Simulation summary

When a Sn-for-Ga substitution (Sn_Ga) in CoCuGaAs (#31) (1 in every 8 substituted) is calculated with DFT-PBE, the a is 3.409 Å, the unit cell dimension b is 5.785 Å, the unit-cell parameter c is 5.874 Å, the mean distance between the dopant and its 8 nearest neighbours is 2.734 Å and the relative variation of the volume per atom is 1.619 %. We ran optB86b-vdW on a sheet of AgNO2 (Imm2) (3 layers) and found that its ionization potential (IP) is 6.65 eV. We ran DFT-r2SCAN on the (100) face of Si₃C₂Ge (#44) (d_slab = 9.6 Å) (remark: doubtful: it includes the strain energy of another functional's geometry) and found that its γ_surf is 1.44 J m-2. When the (001) face of SnF₂ (#92) (d_slab = 6.4 Å) is calculated with RPBE (remark: doubtful: it includes the strain energy of another functional's geometry), the γ_surf is 0.27 J m-2. When the (010) face of cotunnite (PbCl₂) (#62) (d_slab = 9.0 Å) is calculated with DFT-PBEsol, the EA is 3.54 eV. When Nb₂W₃C₂N₃ (#187) is calculated with PW91, the near-Fermi-level density of states (DOS, window half-width ≈ 0.4 eV) is 0.297 states/eV per atom. We ran MACE-MPA-0+D3(BJ) (machine-learned potential) on an O-for-N substitution (O_N) in a sheet of BN (1 in every 16 substituted) and found that its substitution energy E_sub is -1.45 eV. When C54 TiGe2 (Fddd) is calculated with MACE-MPA-0 (machine-learned potential), the average volume per atom is 16.0 Å3/atom. Experiment gives it a volume of 15.97 Å³/atom (diffraction). We ran r2SCAN+rVV10 on WMoS2Te2 (Pm) and found that its near-Fermi-level density of states (DOS, window half-width ≈ 0.4 eV) is 0.276 states/eV per atom. We ran DFT-PBEsol on Sc3In2N5 (C2/m) and found that its electron effective mass is 0.47 m_e. When a Bi-for-Te substitution (Bi_Te) in In₂Ga₂Se₃Te (#156) (1 in every 4 substituted) is calculated with PBE+D4 (remark: doubtful: the moment doesn't fit the electron count, so bands are partly filled on this k-mesh), the calculated energy of the lowest unoccupied state relative to the highest occupied state is 0.000 eV. We ran DFT-r2SCAN on L10 NiFe and found that its formation energy per atom is -0.10 eV per atom. When neutral Ta on the Fe site (Ta_Fe) in TaFe₂ (#227) (24-atom supercell) is calculated with DFT-PBEsol (remark: doubtful), the total magnetic moment per cell is 12.66 μB. When Na₅ClBr₄ (#139) is calculated with DFT-HSE06, the calculated E_gap is 5.39 eV. When HfZrS₄ (#7) is calculated with DFT-PBE, the electron effective mass is 0.84 m_e. When a neutral C interstitial in TiVC2 (R-3m) (28-atom cell, from the pure elements) is calculated with revPBE (remark: doubtful: it includes the strain energy of another functional's geometry), the formation energy is 3.28 eV. When a Sr-for-Ca substitution (Sr_Ca) in CaSi₂ (#12) (1 in every 12 substituted) is calculated with DFT-r2SCAN, the near-Fermi-level density of states (DOS, window half-width ≈ 0.4 eV) is 0.243 states/eV per atom. We ran DFT-r2SCAN on a thin film exposing the (110) face of Au (~13 Å thick, outermost Au replaced by Pt) and found that its vacuum work function is 5.09 eV. When the (100) face of Sn₂SSe (#31) (d_slab = 8.2 Å) is calculated with DFT-PBEsol (remark: doubtful: it includes the strain energy of another functional's geometry), the γ_surf is 0.42 J m-2. We ran rVV10 on an O-for-S substitution (O_S) (site 1 of 4) in WMo₃S₈ (#187) (1 in every 24 substituted) and found that its a is 3.196 Å, its unit-cell parameter c is 24.87 Å, its mean distance between the dopant and its 3 nearest neighbours is 2.105 Å and its relative variation of the volume per atom is -1.176 %. We ran WC on a neutral N vacancy in TaN (P-3m1) (36-atom cell, N-rich) (remark: doubtful: it includes the strain energy of another functional's geometry) and found that its formation energy is 4.58 eV. We ran vdW-DF on an As-for-S substitution (As_S) (next to 3 Ta) in TaWS₄ (#187) (1 in every 16 substituted) and found that its near-Fermi-level density of states (DOS, window half-width ≈ 0.4 eV) is 0.366 states/eV per atom. We ran RPBE on the (100) surface of TiAl2 (Cmmm) (5.9 Å film) and found that its near-Fermi-level density of states (DOS, window half-width ≈ 0.2 eV) is 0.683 states/eV per atom. When a neutral Zn interstitial in Cd5ZnS2Se4 (P3m1) (36-atom cell, from the pure elements) is calculated with DFT-PBEsol, the formation energy is 1.69 eV. We ran r2SCAN+D4 on a Si-for-Ga substitution (Si_Ga) (3-fold site) in Ga₃Al₃N₃As₂P (#157) (1 in every 9 substituted) and found that its near-Fermi-level density of states (DOS, window half-width ≈ 0.4 eV) is 0.106 states/eV per atom. We ran rev-vdW-DF2 on Ge₂SeS (#6) and found that its ρ_calc is 4.821 g cm⁻³, its average nearest-neighbor distance ⟨dNN⟩ is 2.558 Å, its mean bond length at the Se site for 3-fold coordination is 2.696 Å and its mean bond length at the S site for 3-fold coordination is 2.535 Å. We ran DFT-r2SCAN on AlIn₃ (#139) and found that its average volume per atom is 24.0 Å3/atom. When MgAg₂Cd (#225) is calculated with DFT-PBEsol, the average volume per atom is 17.8 Å3/atom. As measured, it has a volume of 18.29 Å³/atom (diffraction). We ran rSCAN on Si at a substitutional site (Si_Ge) (site 1 of 2) in R8 Ge (#148) (1 in every 32 substituted) and found that its near-Fermi-level density of states (DOS, window half-width ≈ 0.4 eV) is 0.099 states/eV per atom. When the (112̄0) face of KYS₂ (#166) (d_slab = 8.1 Å) is calculated with DFT-PBE, the γ_surf is 0.62 J m-2. We ran PET-OMAD-S (machine-learned potential) on Sc₃AlN₄ (#221) and found that its Debye temperature derived from elastic moduli is 935.1 K. We ran optB88-vdW on Re₂MoO₉ (#164) and found that its near-Fermi-level density of states (DOS, window half-width ≈ 0.4 eV) is 0.186 states/eV per atom.